Computed values

PbSe3Ti (Amm2); DFT (r2SCAN); atomic volume: 27.3 Å³/atom
N8Si5Sn (I-4); GFN1-xTB (tight binding); electron effective mass m*: 0.91 m₀
SbScSe3 (P21/m), +1.6% biaxial strain parallel to (001); HSE06+D3; atomic volume: 27.0 Å³/atom
Co3Ni2Rh (Amm2), -1.2% biaxial strain parallel to (001); DFT (PBEsol); atomic volume: 10.9 Å³/atom
orthorhombic BCr; hybrid DFT (HSE06); atomic volume: 8.0 Å³/atom; vs lab value: volume = 8.55 Å³/atom (diffraction)
AgAuCs2Te2 (P-6m2); DFT (PBEsol); atomic volume: 35.8 Å³/atom
AuCs2H5 (I4mm), -3% biaxial strain parallel to (001); PBEsol+D4; hole eff. mass (directional harmonic avg.): 1.118 m₀; strain energy: 2.035 meV/atom; average in-plane stress (tensile positive): -0.516 GPa
BaLaMn2S5 (P4/mmm), -0.75% biaxial strain parallel to (001); DFT (PBEsol); a: 4.643 Å; lattice parameter c: 8.849 Å; theoretical density: 4.756 g/cm3; average nearest-neighbor distance ⟨dNN⟩: 2.502 Å; shortest S–neighbor distance in the first coordination shell: 2.307 Å; largest S–ligand distance in the first coordination shell: 2.344 Å
Be2MgS3 (Cc); DFT (PBEsol); hole eff. mass (directional harmonic avg.): 0.610 m₀; median of the optical transition energies: 6.942 eV
Co5MoNbW (Amm2); DFT (PBEsol); polycrystalline P-wave velocity: 6.040 km/s; transverse acoustic velocity vT in polycrystalline form: 3.109 km/s; Debye temperature from elastic constants: 450.8 K
Al2C6Cl10N2Se4 (P-1); r2SCAN+rVV10 (remark: doubtful); electron effective mass m*: 2.00 m₀
BaMnOsO6 (P312), spins parallel; B1WC; largest atomic spin magnetic moment: 2.682 Bohr magnetons